Calculated properties

Compound	Space group	Case	Functional	Remark	Result	expt.
GaAlAs2	P3m1, #156	-	LAK	-	cell volume per atom 23.7 A^3/atom	-
CdHgMg2Se4	Pmm2, #25	under +3% shear between [010] and [100]	RPBE	-	E_strain 0.773 meV/atom; stress in shear 0.280 GPa	-
RbNaHI	P4mm, #99	ε_[001] = +2%, uniaxial	GW (G0W0 from LDA)	-	calculated minimum direct energy gap 5.644 eV	-
Sc2GaAlSe6	R3, #146	-	PBE	-	hole conductivity effective mass (directional harmonic mean) 0.357 mₑ	-
MgPt	R-3m, #166	-	PBEsol	-	cell volume per atom 15.9 A^3/atom	-
Ga8P5As2Sb	R3m	-	r2SCAN	doubtful: it includes the strain energy of another functional's geometry	enthalpy of formation -0.43 eV atom⁻¹	-
Ru2P	Pnma	-0.5% biaxial strain in the (001) plane	PBE	-	electronic density of states near the Fermi level (within about 0.4 eV) 0.880 states/eV per atom	-
TaNbMo2Se8	-	sheet	r2SCAN	-	electronic density of states near the Fermi level (within about 0.2 eV) 0.490 states/eV per atom	-
Cu3Au-type MnPt3	-	-	PBEsol	-	cell volume per atom 14.5 A^3/atom	volume = 14.83 Å³/atom (diffraction)
Ga2NP	P-4m2, #115	ε_[100] = -3.6%, uniaxial	PET-MAD-S 1.6 (machine-learned potential)	-	min. optical phonon freq. at Γ (imag. as negative) 132.9 cm-1	-
FeInO3	R32, #155	P = 4 GPa	PBEsol	-	largest atomic spin magnetic moment 3.493 μ_B	-
Sn2HfTe4Se2	-	sheet, on the lattice of Sn2GeTe4Se2	PBEsol	-	work function Φ 5.09 eV	-
HgMnTe2	P-4m2, #115	(001)-plane biaxial strain: +0.75%	MACE-MPA-0 (machine-learned potential)	-	cell volume per atom 35.0 A^3/atom	-
Cd3Se2Te	P-3m1, #164	-	PBE	-	cell volume per atom 25.3 A^3/atom	-
IrCoAl2	P4/mmm, #123	ε_[110] = +1%, uniaxial	MACE-MPA-0 (machine-learned potential)	-	E_strain 1.188 meV/atom; uniaxial stress (+ tensile, − compressive) 2.990 GPa	-
InGa2NAs2	P3m1, #156	-	PET-OMAD-S (machine-learned potential)	-	cell volume per atom 20.3 A^3/atom	-
Ba2BiTaO6	P4/mmm	-	r2SCAN+rVV10	-	electronic density of states near the Fermi level (within about 0.2 eV) 0.087 states/eV per atom	-
AlScO3	C2/m, #12	P = 12 GPa	PBE	-	a-axis length 13.17 Å; lattice parameter b 2.958 Å; unit cell dimension c 5.636 Å; density ρ 4.120 g/cm³; average nearest-neighbour interatomic distance 1.906 Å; Al-site bond length averaged over the 7 nearest neighbours 2.098 Å	AlScO3 (perovskite, Pnma) at ambient pressure: density = 4.28 g/cm³
Pb3Zr2TiO9	Cm, #8	ε_[001] = +1.5%, uniaxial	PBE	-	E_strain 1.234 meV/atom; uniaxial stress (+ tensile, − compressive) 1.836 GPa	-
Ti2ZrS6	P-3m1, #164	-	r2SCAN	-	hole conductivity effective mass (directional harmonic mean) 0.611 mₑ	-
Ga2Al2SbAs3	Fmm2, #42	-	HSE06@PBE	-	calculated minimum direct energy gap 1.381 eV	-
Cs2HfVBr6	P-3m1, #164	-	PBEsol	-	magnetization M 0.10 μB/atom	-
CoPt3Ni4Si8	Cm, #8	-	SevenNet-0 (machine-learned potential)	-	compression modulus 163 GPa	-
Co4HfVSi4	Cmmm, #65	-	RPBE	-	calculated energy band gap 0.00 eV	-